First-principles data

Formula & Space group & Case & Functional & Result & experiment \\
\hline
orthorhombic MgCoMn$_{4}$O$_{8}$ & F222 & - & PBE+U & maximum local spin moment 3.860 μ_B & - \\
monoclinic SnSSe & C2/m & -0.5% [010] uniaxial strain & PBE0@PBE & computed minimum direct band gap 2.384 eV & - \\
cubic Ti & Im-3m & pressure: 10 GPa & LDA & D(E) averaged from about 0.2 eV below to about 0.2 eV above E$_{F}$ 1.797 states/eV per atom; average v$_{F}$ 3.603 10⁵ m/s & - \\
rhombohedral WS$_{2}$ & - & - & PBE+D3(BJ) & elastic stiffness coefficient c$_{33}$ 60.34 GPa; elastic stiffness coefficient c$_{44}$ 22.49 GPa; Voigt-Reuss-Hill Poisson ratio ν$_{VRH}$ 0.203 & - \\
In4TeS3 & - & sheet, +3% biaxial strain in its plane & GLLB-SC & computed minimum direct band gap 2.796 eV & - \\
corundum-type Ga$_{2}$O$_{3}$ & - & (0001) in-plane biaxial strain of +2.4%, no out-of-plane cell relaxation & r2SCAN & static k value 17.0 & Ga2O3 (alpha, corundum, R-3c): static permittivity 18.01 (film, along c, 300 K, infrared ellipsometry with LST relation) \\
rhombohedral MgHgZn$_{3}$S$_{5}$ & R3m & - & PBEsol & computed electronic band gap 0.94 eV & - \\
InGaTe2 & P63mc & - & HSE06@PBE & computed minimum direct band gap 0.802 eV & - \\